According to LDA, In3Ti2SnO6 (C2/m, No. 12) has a density of electronic states g(E) within roughly 0.4 eV on either side of the Fermi level of 0.451 states/eV per atom, a spin polarization P close to the Fermi level of 18.93 % and a highest spin moment of any atom of 0.664 Bohr magnetons.

According to PBEsol, a neutral Ru antisite on the vanadium site (Ru_V) in VRu3Si2 (P4/mmm, No. 123) (24-atom cell) has a density of electronic states g(E) within roughly 0.4 eV on either side of the Fermi level of 0.418 states/eV per atom, a total spin magnetic moment of the cell of 0.000 Bohr magnetons and a highest spin moment of any atom of 0.000 Bohr magnetons.

According to PBEsol, the (101) surface of Ta3WRu2 (P4/mmm) (12.0 Å film) has a WF of 4.39 eV.

According to HSE03, NaCrSe2 (R3m) has a total magnetic moment per atom of 0.75 Bohr magnetons per atom. In the lab, NaCrSe2 (R-3m) shows a saturation moment per atom of 0.75 μB (single crystal, in a saturating field, 2 K, SQUID magnetometry).

According to r2SCAN, MgZr2Au3(110) (P4/mmm, No. 123) (8.7 Å film) has a mean distance to the closest neighbouring atom of 2.857 Å, a slab thickness between the outermost nuclei of 6.980 Å and a shortest interatomic contact of 2.797 Å.

At the r²SCAN+D3(BJ)-ATM level, a neutral In antisite on the Ga site (In_Ga) (site 3 of 3) in In3Ga3Al2N8 (Pm, No. 6) (32-atom cell, from the pure elements) (remark: doubtful: it includes the strain energy of another functional's geometry) shows a defect formation enthalpy ΔHf of 1.11 eV.

According to r2SCAN, the (11-20) surface of Ti4SnPN2 (P-6m2) (4.7 Å film) has a mean distance to the closest neighbouring atom of 2.157 Å, a slab thickness between the outermost nuclei of 3.949 Å and a shortest interatomic contact of 1.922 Å.

At the r²SCAN+rVV10 level, a sheet of MnSeTe (P3m1) (3 layers) shows a density of electronic states g(E) within roughly 0.2 eV on either side of the Fermi level of 0.373 states/eV per atom, a spin polarization P close to the Fermi level of 70.83 % and a highest spin moment of any atom of 3.570 Bohr magnetons.

At the PBEsol level, CeCo2Ge2(100) (I4/mmm, No. 139) (8.0 Å film) (remark: doubtful) shows a total magnetic moment per atom of 0.04 Bohr magnetons per atom.

At the MS0 level, Ti5NbTa2C6 (Amm2, No. 38) shows a density of electronic states g(E) within roughly 0.4 eV on either side of the Fermi level of 0.302 states/eV per atom.

According to PET-OMat-S (machine-learned potential), a substitutional B impurity at the C site (B_C) in Sc2C (P-3m1, No. 164) (1 in 9) has a substitution energy of 1.31 eV.

According to rMS-RPBEl, a neutral Sn vacancy in Y3RuAl3Sn2 (P31m) (27-atom cell, from the pure elements) (remark: doubtful: it includes the strain energy of another functional's geometry) has a defect formation enthalpy ΔHf of 2.36 eV.

According to PBEsol, Sc2ZnGa (Fm-3m) has a density of electronic states g(E) within roughly 0.4 eV on either side of the Fermi level of 0.639 states/eV per atom.

According to HSE06+D3, RhSeI (P21/m, No. 11) has an average volume per atom of 25.7 Å^3/atom.

According to HSE06, CsRbBr2F12 (R-3m, No. 166) (remark: doubtful) has a harmonic mean of the directional hole effective masses of 7.157 m_e.

According to MACE-MPA-0 (machine-learned potential), SrPtAl2(10-10) (R-3m, No. 166) (9.9 Å film) has a surface formation energy of 1.06 J/m2.